Compound & Space group & System & Functional & Remark & Result & experiment \\
\hline
MoSeTe & P$\bar{6}$m2 & +0.75% uniaxial strain along [1-100] & optB88-vdW & - & theoretical lowest direct band-gap energy E$_{dir}$ 0.348 eV & - \\
GaIn$_2$P$_2$As & Imm2 & - & PBE0@PBE & - & theoretical lowest direct band-gap energy E$_{dir}$ 1.899 eV & - \\
Al$_2$ZnNiZr$_2$ & C2/m & -1% biaxial strain in the (001) plane & optB88-vdW & - & density of electronic states g(E) within roughly 0.2 eV on either side of the Fermi level 0.717 states/eV per atom & - \\
Al$_2$V$_3$Ti$_3$C$_4$ & P$\bar{3}$m1 & - & DFT (PBE) & - & density of electronic states g(E) within roughly 0.4 eV on either side of the Fermi level 0.411 states/eV per atom & - \\
CaF$_2$ & Pmc2$_1$ & - & SevenNet-l3i5+D3(BJ) (machine-learned potential) & - & formation energy -3.9 eV/atom & CaF2 (Fm-3m): formation enthalpy -1219.6 kJ/mol \\
AlSc$_2$YN$_4$ & I$\bar{4}$m2 & +0.75% biaxial strain in the (001) plane & DFT (PBEsol) & - & a-axis lattice constant 4.578 angstrom; unit-cell parameter c 8.866 angstrom; theoretical density 4.680 g cm⁻³; mean NN distance 2.172 angstrom; smallest first-neighbour distance of scandium 2.145 angstrom; maximum first-shell Sc–neighbour separation r$_{max}$ 2.313 angstrom & - \\
cubic SnBaO$_3$ & Pm$\bar{3}$m & - & DFT-LDA & - & theoretical lowest direct band-gap energy E$_{dir}$ 1.516 eV & smallest direct gap 3.57 eV (cubic perovskite, single crystal, 300 K, STEM-EELS) \\
ordered Ga$_{0.25}$Al$_{0.75}$P$_{0.5}$As$_{0.5}$ & Pm & -1% biaxial strain in the (001) plane & DFT (PBE) & - & theoretical E$_g$ 1.4 eV & - \\
Na4AuBiS4 & C2/m & -3.6% uniaxial strain along [010] & DFT (PBEsol) & - & maximum first-shell Bi–neighbour separation r$_{max}$ 2.753 angstrom; average transverse strain 1.237 % & - \\
galena (PbS) & Fm-3m & - & HSE06 hybrid DFT & - & theoretical lowest direct band-gap energy E$_{dir}$ 0.947 eV & smallest direct gap 0.41 eV (rocksalt, 300 K) \\
InAuRb$_2$Br$_6$ & Fm$\bar{3}$m & - & DFT-LDA & - & volume per atom 31 Å3/atom & - \\
CoRuSi$_4$ & P4/mmm & - & MACE-MPA-0 (machine-learned potential) & - & lowest zone-centre optic mode frequency (negative when imaginary) 156.8 cm-1 & - \\
Y2GeSiO7 & Cm & - & mBJ & - & theoretical lowest direct band-gap energy E$_{dir}$ 6.809 eV & - \\
VNb$_4$TaN$_6$ & P$\bar{6}$ & - & CHGNet 0.3.0 (machine-learned potential) & - & volume per atom 11 Å3/atom & - \\
PtMoS2Te2 & P-6m2 & - & DFT-LDA & - & density of electronic states g(E) within roughly 0.2 eV on either side of the Fermi level 0.544 states/eV per atom & - \\
Co$_{12}$NbTi$_3$ & Cmmm & - & PET-OMAD-S (machine-learned potential) & - & volume per atom 11 Å3/atom & - \\
PtSnRb$_4$Br$_{12}$ & P$\bar{3}$m1 & - & DFT (PBE) & - & electron band mass 0.59 m0 & - \\
Ti & Fm$\bar{3}$m & +1.5% biaxial strain in the (110) plane & DFT (PBEsol) & - & volume per atom 17 Å3/atom & unstrained Ti (P63/mmc): volume 17.66 Å³/atom (diffraction) \\
SnBiF & P3m1 & - & optB88-vdW & - & volume per atom 23 Å3/atom & - \\
W$_2$VGe$_3$Si$_3$ & I4mm & - & PET-OMat-S (machine-learned potential) & - & volume per atom 14 Å3/atom & - \\
CoCdBr$_4$ & - & isolated sheet, +1% biaxial strain in its plane & DFT (PBE) & - & ionisation energy 6.3 eV & - \\
Ni$_2$Co$_4$MoTa & Amm2 & +0.8% biaxial strain in the (010) plane & PET-OMat-S (machine-learned potential) & - & volume per atom 12 Å3/atom & - \\
MoReSn2S8 & Pmm2 & - & rev-vdW-DF2 & - & volume per atom 21 Å3/atom & - \\
Pt2NiCuAl5 & P3m1 & -0.75% uniaxial strain along [0001] & DFT (PBEsol) & doubtful & total energy per atom referenced to zero strain 0.248 meV per atom & - \\
TaSiAs & P4/nmm & - & DFT (PBE) & - & volume per atom 16 Å3/atom & volume 16.03 Å³/atom (diffraction) \\
SnI$_2$ & - & isolated sheet & r2SCAN meta-GGA & - & electron affinity χ 3.8 eV & - \\
NbBiPb$_2$O$_6$ & Pmm2 & - & r²SCAN+rVV10 & - & a-axis lattice constant 3.925 angstrom; unit-cell parameter b 7.928 angstrom; unit-cell parameter c 5.323 angstrom; theoretical density 8.143 g cm⁻³; mean NN distance 2.080 angstrom & - \\
ScNbZr2Cl6 & Amm2 & at 1.5 GPa & r2SCAN meta-GGA & - & theoretical E$_g$ 0.0 eV & - \\
WMoS3Se & P3m1 & +0.5% biaxial strain in the (0001) plane & GFN1-xTB (tight binding) & - & theoretical lowest direct band-gap energy E$_{dir}$ 1.533 eV & - \\
FeC$_2$N$_2$S$_2$ & P$\bar{1}$ & +1.6% biaxial strain in the (001) plane & rVV10 & - & a-axis lattice constant 3.723 angstrom; unit-cell parameter b 5.518 angstrom; unit-cell parameter c 5.840 angstrom; theoretical density 2.555 g cm⁻³; mean NN distance 1.420 angstrom; smallest first-neighbour distance of carbon 1.177 angstrom & - \\
ordered W$_{0.25}$Mo$_{0.75}$Se$_2$ & Pmm2 & +1.5% biaxial strain in the (010) plane & optB88-vdW & - & volume per atom 22 Å3/atom & - \\
Al$_8$Co$_4$Sc & I4/mmm & +0.8% biaxial strain in the (110) plane & DFT (PBEsol) & - & density of electronic states g(E) within roughly 0.4 eV on either side of the Fermi level 0.650 states/eV per atom; total energy per atom referenced to zero strain 1.526 meV per atom; direction-averaged in-plane stress σ$_{ip}$ (positive for tension) 2.292 GPa & - \\